orthorhombic LiInSe₂ / SCAN (remark: doubtful: it includes the strain energy of another functional's geometry) / formation energy from the elements -1.01 eV atom⁻¹
HfTaNb₂N₄ [P3m1], nitrogen-site sulfur (S_N) (next to 3 Hf and 3 Nb), 1 in 16 / DFT-r2SCAN (remark: doubtful: it includes the strain energy of another functional's geometry) / substitution energy E_sub 3.52 eV
alpha-SnSe [Pnma], sheet, 4 layers / HSE06@PBE / theoretical band gap 1.13 eV [experiment: SnSe (alpha phase, Pnma): band gap 1.4 eV (few layers, film, 6 layers, 4.2 K, scanning tunneling spectroscopy)]
HfZr₃CN₃ [R3m], neutral antisite hafnium on the zirconium sublattice (Hf_Zr) (site 3 of 3), 32-atom cell / DFT-r2SCAN / density of electronic states g(E) within roughly 0.4 eV on either side of the Fermi level 0.258 states/eV per atom
ScGaO₃ [Cm] / DFT-PBE / average volume per atom 11.7 Å3/atom
FeB-type TiSi [Pnma] / DFT-PBEsol / formation energy from the elements -0.85 eV atom⁻¹ [experiment: formation enthalpy -159 kJ/mol]
ordered Si₀.₅Sn₀.₃₇₅Ge₀.₁₂₅ [P4̄3m], neutral silicon vacancy (V_Si), 32-atom cell / DFT-r2SCAN / average outward relaxation of the first-neighbor shell around the defect -0.229 Å / largest host-atom relaxation distance 0.287 Å
SnSiC2 [P3m1] / DFT-PBEsol / a 3.324 Å / c-axis lattice parameter 16.38 Å
GeSb₂Se₄ [R3m] / rVV10 / average volume per atom 27.3 Å3/atom
1T-SnSe₂ [P3̄m1], atomically thin sheet, 2 layers / PBE+D3 / cleavage energy 0.35 J/m²
RuPdGe₂ (100) [P2₁], 14.5 Å film / DFT-r2SCAN / workfunction 4.40 eV
wurtzite GaN [P63mc] / HSE06@PBE / theoretical smallest direct gap 3.208 eV [experiment: band gap 3.5 eV (2H, 2 K, gap at Gamma)]